Calculated properties

Mo6Sn2O (space group P-3m1); r2SCAN; atomic volume 15.5 Å3/atom
NbBrCl (space group P3m1); rVV10 (remark: doubtful: the cells may be in different spin or electronic states, so their differences needn't come from the stated change); atomic volume 21.7 Å3/atom
Ba3SrTaNbO9 (space group P3m1); AM05; atomic volume 15.6 Å3/atom
ScRuGe (space group P-62m); r2SCAN+rVV10; atomic volume 16.1 Å3/atom
Zr4P2Se3S (space group Pm), -2.25% uniaxial strain along [100]; r2SCAN+D3(BJ); atomic volume 21.6 Å3/atom
Pt2Pd2Cd (space group Immm); PET-OMat-S (machine-learned potential); atomic volume 16.2 Å3/atom
AgAl3P2Te2 (space group P-4m2); r2SCAN; atomic volume 25.2 Å3/atom
Ga3AlP2Sb2 (space group Cmm2); B3LYP; atomic volume 25.5 Å3/atom
Al7P3As3Sb (space group R3m); PET-MAD-S 1.6 (machine-learned potential); atomic volume 22.7 Å3/atom
Rb2TiBr4Cl2 (space group I4/mmm); MS1; atomic volume 32.9 Å3/atom
MgY3N (space group Pmmm); PET-OMat-S (machine-learned potential); atomic volume 23.7 Å3/atom
Cu2TlAlSeS3 (space group P1); HSEsol; atomic volume 20.5 Å3/atom
Cu5Sn (space group P2/m); LDA; atomic volume 12.7 Å3/atom
Ga2S2Te (space group I41md), uniaxial strain ∥ [100]: +1.5%; PBEsol; atomic volume 25.4 Å3/atom
Ba3SrO3 (space group R3m); PBEsol; atomic volume 29.3 Å3/atom
1T-TiS2 (space group P-3m1); HSE06+D3(BJ); atomic volume 17.9 Å3/atom [measured: volume = 19.14 Å³/atom (diffraction)]